1. Tl2MnCl2Br4 (I4/mmm, no. 139), (101) slab, 22.8 Å film: r²SCAN net magnetization 0.33 μ_B/atom
2. Fe3Ni2 (Pmna, no. 53), (100) slab, 8.0 Å film: HSE net magnetization 2.15 μ_B/atom
3. fergusonite CeNbO4: GGA-PBEsol net magnetization 0.17 μ_B/atom
4. Rh2NiSn (Fm-3m), (110) surface, 6.5 Å film: HSE12 net magnetization 0.51 μ_B/atom
5. BaEu2NiO5 (Immm, no. 71): GGA-PBEsol net magnetization 1.52 μ_B/atom
6. Sr3MnN3 (P6_3/m, no. 176), (0001) slab, 10.4 Å film: HISS net magnetization 0.14 μ_B/atom
7. Cr8Co (I4/mmm, no. 139), (110) slab, 11.9 Å film: r²SCAN (remark: doubtful) net magnetization 0.24 μ_B/atom
8. Mn2Ge (I4/mmm), (001) surface, 12.3 Å film: r²SCAN net magnetization 2.38 μ_B/atom
9. MnAu2Sn6 (Immm, no. 71), (001) slab, 21.4 Å film: r²SCAN net magnetization 0.32 μ_B/atom
10. VOCl (Pmmn), sheet, 1 layer: r2SCAN+rVV10 net magnetization 0.67 μ_B/atom
11. CoPd2 (Immm, no. 71): GGA-PBEsol net magnetization 0.88 μ_B/atom
12. Sc6SiSe5, slab model of the (010) surface, about 12 Å thick ({110} on the underlying cubic axes), with Fe for the outermost Sc: GGA-PBEsol net magnetization 0.49 μ_B/atom
13. LaCr2Si2C (P4/mmm, no. 123): GGA-PBEsol net magnetization 0.07 μ_B/atom
14. Ni2Ge3O8 (C2/m, no. 12), (100) slab, 14.1 Å film: r2SCAN+rVV10 net magnetization 0.31 μ_B/atom
15. KFeCl3 (C2/m, no. 12): PBEsol+SOC net magnetization 0.80 μ_B/atom
16. Co2PtNi4 (Imm2, no. 44), (010) slab, 8.7 Å film: r²SCAN net magnetization 1.05 μ_B/atom
17. HoVO4 (I4_1/amd, no. 141), (110) slab, 5.0 Å film: GGA-PBEsol net magnetization 0.67 μ_B/atom
18. Fe2AlB2 (Cmmm): GGA-PBEsol net magnetization 0.47 μ_B/atom; vs experiment: saturation moment per atom 0.5 μB (orthorhombic AlFe2B2 type, powder, SQUID magnetometry)
19. MnFe3Co2 (Cmmm, no. 65), (010) slab, 11.9 Å film: vdW-DF-cx net magnetization 2.24 μ_B/atom
20. Fe2CoNi (R3m, no. 160), (11-20) slab, 3.7 Å film: HISS net magnetization 2.25 μ_B/atom
21. Co3Si (I4/mmm, no. 139), (100) slab, 7.1 Å film: GGA-PBEsol net magnetization 0.83 μ_B/atom
22. V3Se2S2 (Cm, no. 8): PBEsol+SOC net magnetization 0.28 μ_B/atom
23. Ir3Co4 (R3m, no. 160), (11-20) slab, 6.6 Å film: GGA-PBEsol net magnetization 1.03 μ_B/atom
24. Zr2TiVTe8 (C2/m, no. 12): v2-sregTM net magnetization 0.12 μ_B/atom
25. RhCo2Ni (P3m1, no. 156), (11-20) slab, 6.4 Å film: HSE net magnetization 1.48 μ_B/atom
26. Sr3HfFeRuO9 (P3m1, no. 156): r²SCAN (remark: doubtful) net magnetization 0.32 μ_B/atom
27. Co2Cu5 (Immm, no. 71), (100) slab, 3.7 Å film: DFT-LDA net magnetization 0.49 μ_B/atom
28. CsRbNp2Cu2S6 (Amm2, no. 38): DFT-LDA net magnetization 0.50 μ_B/atom
29. Ti4Ir2Co (R-3m), (0001) surface, 13.8 Å film: GGA-PBEsol net magnetization 0.11 μ_B/atom
30. Mn2Ga2Se5 (P-3m1, no. 164), 2D sheet, 2 layers: HSE (remark: not the ground state) net magnetization 1.11 μ_B/atom
31. VSe5 (Cmcm): rVV10 net magnetization 0.17 μ_B/atom
32. Ru2Co3 (C2/m, no. 12), (100) slab, 10.9 Å film: r2SCAN+rVV10 net magnetization 1.59 μ_B/atom